DFT results

## ZrTaCrC [P-6m2]
DFT-LDA results
magnetic moment per atom: 0.1 μB per atom

## GdAg2In [P4/mmm], P4/mmm ordered phase, 67% dissimilar pairs
HSE06 hybrid DFT results
magnetic moment per atom: 1.9 μB per atom

## RuNi2Pt2Pd [I4mm]
HSE06 hybrid DFT results
magnetic moment per atom: 0.4 μB per atom

## Mn2Pt10AsP [I4/mmm], magnetic ordering: ferromagnetic
DFT-LDA results
magnetic moment per atom: 0.6 μB per atom

## Li2BaCrO4 [I-42m], parallel spin configuration
DFT (PBEsol) results
magnetic moment per atom: 0.2 μB per atom

## CsYMnCl6 [P-31c]
HSE06 hybrid DFT results
magnetic moment per atom: 0.6 μB per atom

## GdHO2 [P21/m]
r2SCAN meta-GGA results
magnetic moment per atom: 1.8 μB per atom

## L10 NiPt, [001]–[100] shear strain: +3%
v2-sregTM results
magnetic moment per atom: 0.6 μB per atom
measured: unstrained Ni0.5Pt0.5 (alloy, Fm-3m): saturation moment per atom 0.22 μB (average moment per atom)

## MnBr3 [R-3], spins ferromagnetic
vdW-DF-cx results
magnetic moment per atom: 1.0 μB per atom

## MoMn3Pd12 [P4/mmm], pressurized to 6 GPa
OFR2 results
magnetic moment per atom: 0.9 μB per atom

## Co3Ni [R-3m], +3% biaxial strain in the (0001) plane
AM05 results
magnetic moment per atom: 1.4 μB per atom

## FeIr3 [Pm-3m], +2.25% strain along [110], no Poisson relaxation
OFR2 results
magnetic moment per atom: 0.0 μB per atom

## Zr2CoPtCu2In2 [P-4m2]
r2SCAN meta-GGA results
magnetic moment per atom: 0.2 μB per atom

## Rb2UBr6 [Fm-3m], under biaxial strain of +4.5% in the (001) plane
PBEsol+U results
magnetic moment per atom: 0.2 μB per atom

## Mn2Se3 [P21/m]
r2SCAN meta-GGA results
magnetic moment per atom: 1.6 μB per atom

## NiFe [P4_2/mmc], initial structure: P42/mmc
r2SCAN+rVV10 results
magnetic moment per atom: 1.8 μB per atom
measured: Fe0.5Ni0.5 (alloy, Fm-3m): saturation moment per atom 1.65 μB (magnetisation)

## Ir2Co8Ni [C2/m]
SOGGA11 results
magnetic moment per atom: 1.2 μB per atom

## BiCrCl6 [C2], spins up-up-down
HSE06 hybrid DFT results
magnetic moment per atom: 0.1 μB per atom

## VGaF3 [Pm-3m], +2% biaxial strain in (001), no Poisson relaxation
DFT (PBEsol) results
magnetic moment per atom: 0.0 μB per atom

## Co2PdNi6 [C2/m]
HSE06 hybrid DFT results
remark: doubtful: the cell isn't fully relaxed
magnetic moment per atom: 1.1 μB per atom

## CoAuAgIn [F-43m]
LAK results
remark: not the ground state
magnetic moment per atom: 0.5 μB per atom

## Mn3N2 [I4/mmm], +3% strain along [001], no Poisson relaxation
DFT (PBEsol) results
remark: not the ground state
magnetic moment per atom: 1.3 μB per atom

## CrAl [Pm-3m]
HSE06 hybrid DFT results
magnetic moment per atom: 0.0 μB per atom

## FeRh4AgGa2 [P4/mmm]
MGGAC results
magnetic moment per atom: 0.6 μB per atom

## ZrMn2Pd9 [P4/mmm], uniaxial [100] strain of +2.4%
WC results
magnetic moment per atom: 0.7 μB per atom

## BiFeO3 [P4mm]
B3PW91 results
magnetic moment per atom: 0.0 μB per atom
measured: BiFeO3 (perovskite): saturation moment per atom 0.01 μB (in a saturating field, 5 K, weak ferromagnetism of canted antiferromagnet, epitaxial film, SQUID magnetometry)

## VOCl, ultrathin sheet
WC results
magnetic moment per atom: 0.7 μB per atom

## HfCo2P2 [I4/mmm]
r2SCAN meta-GGA results
magnetic moment per atom: 0.3 μB per atom

## Fe6Co2PtNi [P4mm]
r2SCAN meta-GGA results
magnetic moment per atom: 2.2 μB per atom

## Ba3HfMn2O9 [P3m1]
DFT (PBEsol) results
magnetic moment per atom: 0.0 μB per atom

## Hf2SnV2Se10 [P-3m1]
rVV10 results
magnetic moment per atom: 0.1 μB per atom

## NpGa3 [P4/mmm], uniaxial [110] strain of +1.5%
PBEsol+SOC results
remark: not the ground state
magnetic moment per atom: 0.0 μB per atom